{"formula": "antiperovskite MnFe3N", "case": "-1% uniaxial strain along [110]", "xc": "revPBE", "total magnetic moment per atom [μ_B/atom]": 1.95}
{"formula": "CoFe", "sg": "P2_1/m", "xc": "DFT (PBE)", "total magnetic moment per atom [μ_B/atom]": 2.16, "measured": "Fe0.5Co0.5 (Pm-3m): saturation moment per atom = 2.42 μB (magnetization)"}
{"formula": "Ti3Ag5", "sg": "P4/mmm", "case": "on the lattice of Ti3Pd5", "xc": "DFT (PBEsol)", "total magnetic moment per atom [μ_B/atom]": 0.05}
{"formula": "FePd", "sg": "R-3m", "xc": "DFT (PBEsol)", "total magnetic moment per atom [μ_B/atom]": 1.60, "measured": "Fe0.5Pd0.5 (alloy, Fm-3m): saturation moment per atom = 1.586 μB"}